According to HSE06 hybrid DFT, hexagonal MnCoP in P-62m, no. 189 (cell parameters taken from MnRhP) has a net spin moment of 1.89 Bohr magnetons per atom. As measured, unstrained MnCoP (Pnma) has a saturation moment per atom of 1.01 μB (powder, magnetization).

According to DFT (PBEsol), tetragonal Ag6CdGe in P4/mmm, no. 123 (remark: without LO-TO splitting) has a highest optical phonon frequency at Γ of 164 cm⁻¹.

According to r2SCAN meta-GGA, Ba3Zn2Pb2Ge2 in Cm has a calculated band gap of 0.00 eV.

At the DFT (PBEsol) level, hexagonal URuGa in P-62m, no. 189 (+0.75% strain applied along the [0001] axis) shows a unit cell dimension a of 6.661 Å, a length of lattice vector c of 4.094 Å, a ρ of 12.95 g/cc, an average nearest-neighbour interatomic distance of 2.669 Å, a shortest Ga–neighbor distance in the first coordination shell of 2.580 Å and a maximum first-shell Ga–neighbour separation r_max of 3.196 Å. Experimentally, unstrained URuGa (P-62m) has a = 7.115 Å.

According to r2SCAN meta-GGA, tetragonal NbPt8 in I4/mmm, no. 139 has a volume per atom of 15.5 A^3/atom.

According to r2SCAN meta-GGA, orthorhombic BaScCuSe3 in Cmcm, no. 63 (-1.5% strain applied along the [100] axis) has a harmonic mean of the directional hole effective masses of 0.463 mₑ, an elastic strain energy of 1.694 meV/atom and a uniaxial stress (tension positive) of -1.491 GPa.

According to MACE-MPA-0 (machine-learned potential), RhNi2Pt2 in C2/m has a volume per atom of 13.7 A^3/atom.

At the SevenNet-l3i5 (machine-learned potential) level, rhombohedral MgHg5Te6 in R32, no. 155 shows a volume per atom of 36.5 A^3/atom.